{"formula": "rhombohedral BN", "case": "[1-100], [11-20] shear strain component = +3%", "xc": "GFN1-xTB (tight binding)", "strain energy per atom [meV atom⁻¹]": 7.789, "shear stress τ [GPa]": 8.999}
{"formula": "BaPdS2", "sg": "Cmcm", "case": "-2% biaxial strain in the (001) plane", "xc": "HSE06 hybrid DFT", "maximum distance from Ba to its first-shell neighbors [Å]": 3.433, "out-of-plane strain normal to (001) [%]": 1.231}
{"formula": "C2Cl4N3P", "sg": "#63", "case": "-1% [001] uniaxial strain", "xc": "DFT-LDA", "remark": "doubtful", "direction-averaged hole mass m_h (harmonic mean) [mₑ]": 2.222}
{"formula": "GaAl3N4", "sg": "C2/m", "xc": "TASK", "electron effective mass m* [mₑ]": 0.44}
{"formula": "Ta3B2", "sg": "#127", "case": "under biaxial strain of -4.5% in the (110) plane", "xc": "DFT-LDA", "calculated bandgap energy [eV]": 0.00}
{"formula": "MgBeSi2As4", "sg": "#82", "case": "under biaxial strain of -3% in the (001) plane", "xc": "LAK", "calculated bandgap energy [eV]": 1.66}
{"formula": "SnSiN2", "sg": "#187", "xc": "LDA (VWN)", "average DOS within approximately ±0.2 eV of the Fermi level [states/eV per atom]": 0.528, "mean Fermi speed [10⁵ m/s]": 4.177}
{"formula": "CuIr7", "sg": "#225", "case": "(001)-plane biaxial strain: -3%, cell clamped out of plane", "xc": "optB88-vdW", "remark": "doubtful: the average over energy may be far from the value at the Fermi level itself, and can even change the other way", "average DOS within approximately ±0.2 eV of the Fermi level [states/eV per atom]": 1.212}
{"formula": "CoPd3Ge2", "sg": "P3m1", "xc": "r2SCAN meta-GGA", "average DOS within approximately ±0.4 eV of the Fermi level [states/eV per atom]": 0.423, "near-E_F spin polarization [%]": -18.90, "largest local spin magnetic moment μ_spin [Bohr magnetons]": 1.708}
{"formula": "LiCrSe2", "sg": "#166", "xc": "DFT-LDA", "largest local spin magnetic moment μ_spin [Bohr magnetons]": 2.919}
{"formula": "Mn2Pd3Al", "sg": "P4mm", "case": "no spin", "xc": "DFT-LDA", "remark": "doubtful: it includes the strain energy of another functional's geometry", "total energy relative to the ferromagnetically initialized calculation [meV per Mn atom]": 314.8}
{"formula": "LiH3O2", "sg": "#12", "case": "under biaxial strain of -0.75% in the (001) plane", "xc": "DFT-LDA", "volume per atom [Å3/atom]": 6.7, "experiment": "unstrained LiH3O2 (C2/m): volume 7.59 Å³/atom (diffraction)"}
{"formula": "CrMoP2", "sg": "#187", "case": "ordered P-6m2 structure with 6% unlike-atom pairs", "xc": "vdW-DF-cx", "remark": "doubtful: it includes the strain energy of another functional's geometry", "configurational energy relative to the ordered P-6m2 structure containing 12% unlike pairs [meV atom⁻¹]": 2.999}
{"formula": "Pb4SnS5", "sg": "#166", "case": "[11-20], [1-100] shear strain component = +4.5%", "xc": "SOGGA", "strain energy per atom [meV atom⁻¹]": 5.662, "shear stress τ [GPa]": 1.615}
{"formula": "Ca5Al4Sn", "sg": "P4/mmm", "xc": "DFT (PBEsol)", "average DOS within approximately ±0.2 eV of the Fermi level [states/eV per atom]": 0.451}
{"formula": "C6H11NO5", "sg": "#1", "xc": "rVV10", "calculated lowest direct bandgap [eV]": 4.778}
{"formula": "ScCd2TaO6", "sg": "#123", "xc": "DFT (PBEsol)", "E_form [eV atom⁻¹]": -2.10}
{"formula": "LiPt4PdSb", "sg": "#123", "xc": "DFT (PBEsol)", "E_form [eV atom⁻¹]": -0.30}
{"formula": "Pt6ZnSb", "sg": "#123", "case": "under biaxial strain of -2.4% in the (001) plane", "xc": "PET-OMat-S (machine-learned potential)", "volume per atom [Å3/atom]": 15.7}
{"formula": "Sc5PdGa4", "sg": "P4/mmm", "xc": "DFT (PBEsol)", "lowest ω_opt(Γ) (< 0 if imaginary) [1/cm]": 67.11}
{"formula": "Ge3Pb4C5", "sg": "#156", "xc": "DFT (PBEsol)", "average DOS within approximately ±0.4 eV of the Fermi level [states/eV per atom]": 0.299}
{"formula": "V2Ir5Mn", "sg": "#38", "xc": "PET-OMat-S (machine-learned potential)", "incompressibility [GPa]": 249}
{"formula": "CoPt", "sg": "Pnma", "xc": "MACE-MPA-0 (machine-learned potential)", "incompressibility [GPa]": 231}
{"formula": "BaPbPCl", "sg": "#25", "xc": "rVV10", "E_form [eV atom⁻¹]": -1.11}
{"formula": "Ga3AlN2As2", "sg": "#6", "xc": "r2SCAN meta-GGA", "average distance from the As site to its 4 nearest neighbors [Å]": 2.403}
{"formula": "WSi8", "sg": "I4/mmm", "xc": "r2SCAN meta-GGA", "average DOS within approximately ±0.2 eV of the Fermi level [states/eV per atom]": 0.325}
{"formula": "Cs2AuBi", "sg": "#63", "case": "(100)-plane biaxial strain: +3%, cell clamped out of plane", "xc": "r2SCAN meta-GGA", "calculated bandgap energy [eV]": 0.94}
{"formula": "Pd3Ga", "sg": "#221", "xc": "DFT (PBEsol)", "average DOS within approximately ±0.2 eV of the Fermi level [states/eV per atom]": 0.871, "mean Fermi speed [10⁵ m/s]": 3.348, "G_H [GPa]": 52.85, "VRH Young's modulus [GPa]": 145.1, "single-crystal elastic constant C11 [GPa]": 226.9, "single-crystal elastic constant C12 [GPa]": 171.1}
{"formula": "Fe7InN2", "sg": "#123", "xc": "r2SCAN meta-GGA", "net magnetization [μB per atom]": 1.71}
{"formula": "SrMgAuSi2", "sg": "#119", "xc": "HSE06 hybrid DFT", "average DOS within approximately ±0.2 eV of the Fermi level [states/eV per atom]": 0.180}
{"formula": "Ca2Co2N3", "sg": "C2/m", "xc": "HSE06 hybrid DFT", "remark": "doubtful: a missing or small moment may come from starting with too little spin, or none", "largest local spin magnetic moment μ_spin [Bohr magnetons]": 0.006}
{"formula": "InGa4P2As3", "sg": "Imm2", "xc": "r2SCAN meta-GGA", "direction-averaged hole mass m_h (harmonic mean) [mₑ]": 0.328}